Simulation summary

Within vdW-DF2, Mg4Rb2KCsSb4 (I4mm, no. 107) is found to have a calculated band gap of 0.86 eV.
Within HSE06, ZnCu2SiO4 (C2/m, no. 12) is found to have a calculated E_g (direct) of 3.120 eV.
Within PET-OMat-S (machine-learned potential), Li2O (Fm-3m) (-1.5% biaxial strain in the (110) plane) is found to have a direction-averaged lattice contribution to the thermal conductivity at 300 K of 22.20 W/mK and a κ_l,avg (300 K, no isotope scattering) of 23.03 W/mK.
Within PET-MAD-S 1.6 (machine-learned potential), AlPt4Ti (Cmmm, no. 65) (+3% equibiaxial strain in (001), other strain components zero) is found to have a lowest optical phonon frequency at Γ (imaginary shown as negative) of 46.62 cm-1.
AgAuSc (I4mm, no. 107) (-1% strain applied along the [110] axis) was studied in LDA, where its density of states within about 0.2 eV of the Fermi energy equals 0.358 states/eV per atom, its Fermi-surface average of v_F equals 5.507 10⁵ m/s, its total energy per atom referenced to zero strain equals 1.215 meV per atom and its stress along the uniaxial loading direction (positive for tension) equals -2.157 GPa.
AlSrSi2 (P-3m1, no. 164) (same cell size and shape as LaAlSi2) was studied in PBEsol (remark: doubtful: this method may have relaxed the cell to another structure than the given one), where its density of states within about 0.2 eV of the Fermi energy equals 0.308 states/eV per atom.
Within PBEsol, Ga6AlP3Bi4 (R3m) is found to have an elastic modulus C33 of 103.7 GPa, an elastic modulus C44 of 22.44 GPa, a Poisson's ratio ν_H in the Hill approximation of 0.294, a longitudinal wave speed c_L in a polycrystal of 3.751 km/s, a speed of sound (shear waves, polycrystal) of 2.027 km/s and a Debye temperature from elastic wave velocities of 226.0 K.
Within r2SCAN, LaNiSn (P63/mmc) (remark: doubtful: it relaxed to a cell whose proportions differ from the given one's by over 8%; without LO-TO splitting) is found to have a highest phonon wavenumber at q = 0 (without LO–TO splitting) of 207 cm-1.
Within PBEsol, SnPb3C2Ge2 (Pmm2) (-0.8% biaxial strain in the (001) plane) is found to have a density of states within about 0.2 eV of the Fermi energy of 0.291 states/eV per atom, a total energy per atom referenced to zero strain of 0.901 meV per atom and a half-trace of the in-plane stress tensor (compression negative) of -0.655 GPa.
Within HISS, Cu2GdMg (Fm-3m, no. 225) is found to have an elastic modulus C44 of 25.28 GPa, a largest local spin magnetic moment μ_spin of 7.272 Bohr magnetons, a Poisson's ratio ν_H in the Hill approximation of 0.321, a longitudinal wave speed c_L in a polycrystal of 3.891 km/s, a speed of sound (shear waves, polycrystal) of 1.999 km/s and a Debye temperature from elastic wave velocities of 248.8 K.
Within r2SCAN, Zr4CN2 (I4/mmm, no. 139) (remark: doubtful: two programs disagree under PBEsol) is found to have a formation enthalpy of -1.45 eV atom⁻¹.
Within MACE-MPA-0 (machine-learned potential), GaCo2Hf (Fm-3m, no. 225) (-3% strain applied along the [111] axis) is found to have a mean atomic volume of 13.3 Å³/atom.
Se (P3121) was studied in r2SCAN+D3(BJ) (remark: doubtful: it relaxed to a cell whose proportions differ from the given one's by over 8%; without LO-TO splitting), where its highest phonon wavenumber at q = 0 (without LO–TO splitting) equals 234 cm-1. In the lab, it shows a highest zone-centre phonon of 237 cm⁻¹ (trigonal, A1 mode, Raman scattering).
3C-silicon carbide (F-43m, no. 216) ((111)-plane biaxial strain: -0.5%) was studied in PBEsol (remark: without LO-TO splitting), where its highest phonon wavenumber at q = 0 (without LO–TO splitting) equals 799 cm-1. Experimentally, unstrained SiC (3C (zinc blende), F-43m) has a highest zone-centre phonon of 797.5 cm⁻¹ (292 K, FTIR reflectance).
NbYS4 (P2/c, no. 13) (same cell size and shape as LaNbS4) was studied in HSE06, where its lowest optical phonon frequency at Γ (imaginary shown as negative) equals 65.00 cm-1.
Within PBEsol+DMFT, TiHfNS (R3m, no. 160) is found to have a calculated band gap of 0.00 eV.